With DFT (LDA), we obtain for Li2SiN2 (I4/mmm) (on the lattice of Li2CN2) an electron band mass of 0.28 mₑ.

With DFT (PBEsol), we obtain for GaIn3N5Y (R3m, No. 160) (remark: without LO-TO splitting) a highest phonon wavenumber at q = 0 (without LO–TO splitting) of 652 cm⁻¹.

Calculations on Cd2As2O7 (C2/c) with DFT (r2SCAN) yield a crystallographic density Dx of 5.344 g/cm3, a mean NN distance of 1.781 Å, a b lattice parameter of 9.075 Å, a c of 9.738 Å, a conventional-cell β of 101.7 ° and a mean bond length at the Cd site for 5-fold coordination of 2.281 Å.

With DFT (PBEsol), we obtain for InAlPAs (Pmm2) (+3% biaxial strain in the (001) plane) a calculated Eg^dir of 0.961 eV.

With DFT (PBEsol), we obtain for HfO4Sn (I-4m2, No. 119) a mean atomic volume of 13.9 Å^3/atom.

Calculations on GeIr (R-3m, No. 166) with WC yield a calculated Eg of 0.00 eV. Measurements on GeIr (Pnma) find a band gap of 0 eV (a metal, no gap).

With PET-MAD-S 1.6 (machine-learned potential), we obtain for CuTi2 (P2_1/m, No. 11) (remark: doubtful) a lowest Γ-point phonon frequency excluding acoustic modes (imaginary reported as negative) of 87.08 cm⁻¹.

Calculations on Rh2ZnAl (P4/mmm) with DFT (r2SCAN) yield a mean atomic volume of 13.2 Å^3/atom.

With DFT (PBEsol), we obtain for BaGeO6Te (P-6c2, No. 188) (remark: doubtful) a hole effective mass (harmonic mean over directions) of 1.693 mₑ.

Calculations on As3Ga3InSb (Pm, No. 6) with hybrid DFT (HSE06) yield a hole effective mass (harmonic mean over directions) of 0.108 mₑ and a mixing enthalpy with respect to Pm InGa3Sb4 and Pm InGa3As4 of 5.284 meV/atom.

Calculations on La2CuAuZn4Sn2 (Amm2) with HISS yield a mean atomic volume of 21.5 Å^3/atom.

With DFT (r2SCAN), we obtain for In3Ni2Se6V (P-62m, No. 189) a density of electronic states g(E) within roughly 0.4 eV on either side of the Fermi level of 0.708 states/eV per atom and a highest zone-center phonon frequency of the computed cell of 305.1 cm⁻¹.

Calculations on PbSeTeZn (Cc, No. 9) with DFT (r2SCAN) (remark: doubtful: this method may have relaxed the cell to another structure than the given one) yield a mean atomic volume of 30.2 Å^3/atom.

With PET-OMat-S (machine-learned potential), we obtain for AgAuZr2 (Cmmm, No. 65) a mean atomic volume of 19.7 Å^3/atom.

With DFT (PBEsol), we obtain for Cl2HK (R-3m, No. 166) a static dielectric constant ε0 of 7.0.

With DFT (PBEsol), we obtain for Hf2O8TiZr (Cmm2, No. 35) ((001)-plane biaxial strain: -2.4%) a mean atomic volume of 11.6 Å^3/atom.

Calculations on CaAl2S4 (P-42m) with hybrid DFT (HSE06) (remark: doubtful) yield a hole effective mass (harmonic mean over directions) of 1.113 mₑ.

Calculations on Cl6K2S (Fm-3m, No. 225) with DFT (PBEsol) yield a calculated Eg^dir of 2.264 eV.

With EAM (force field), we obtain for Al3Pd4 (Immm, No. 71) (remark: doubtful: it relaxed to a cell whose proportions differ from the given one's by over 8%; without LO-TO splitting) a highest phonon wavenumber at q = 0 (without LO–TO splitting) of 282 cm⁻¹.

With hybrid DFT (HSE06), we obtain for InAl3PAs3 (Pmm2) (at 8 GPa) a calculated Eg of 1.78 eV.

Calculations on AuCd2GaO4 (I-42m, No. 121) with DFT (r2SCAN) yield a ΔEf of -1.10 eV per atom.

Calculations on Al3BGaP5 (R3m, No. 160) ((0001)-plane biaxial strain: +1%) with PET-OMat-S+D3(BJ) (machine-learned potential) yield an energy difference ΔE with respect to the unstrained lattice of 2.223 meV/atom and a mean in-plane normal stress in the tension-positive convention of 1.917 GPa.

Calculations on brookite O2Ti (Pbca, No. 61) (+1.6% [001] uniaxial strain, lateral dimensions fixed) with GFN1-xTB (tight binding) yield a calculated Eg of 2.06 eV. When unstrained O2Ti (brookite, Pbca) is measured, the band gap is 3.1 eV.

Calculations on Au3Nb2 (Immm, No. 71) with hybrid DFT (HSE06) yield a lowest Γ-point phonon frequency excluding acoustic modes (imaginary reported as negative) of 63.43 cm⁻¹.

Calculations on HfO4Pt (I4_1md, No. 109) with SG4 yield a Debye characteristic temperature from elastic data of 413.6 K.

Calculations on In3S2Sb (Fmmm, No. 69) with hybrid DFT (HSE06) yield a mean atomic volume of 24.5 Å^3/atom.

With MACE-MPA-0 (machine-learned potential), we obtain for Ag2AsCuS4 (I-42m, No. 121) a ΔEf of -0.10 eV per atom.

With DFT (r2SCAN), we obtain for CdLiRbS2 (P3m1, No. 156) a hole effective mass (harmonic mean over directions) of 0.778 mₑ.

Calculations on HfHgTi (P4/nmm, No. 129) (with the lattice vectors of HfTiAg) with DFT (r2SCAN) yield a density of electronic states g(E) within roughly 0.2 eV on either side of the Fermi level of 0.972 states/eV per atom.

Calculations on AsGaIn3PSb2 (Cm, No. 8) with BEEF-vdW yield a lowest Γ-point phonon frequency excluding acoustic modes (imaginary reported as negative) of 35.22 cm⁻¹.

With LAK, we obtain for CsNO2 (Amm2, No. 38) a ΔEf of -1.03 eV per atom. Experimentally, CsNO2 (Pm-3m) has a formation enthalpy of -85 kcal/mol (298 K).

With DFT (PBEsol), we obtain for Ga4S7Sr (C2/c, No. 15) (remark: without LO-TO splitting) a highest phonon wavenumber at q = 0 (without LO–TO splitting) of 415 cm⁻¹.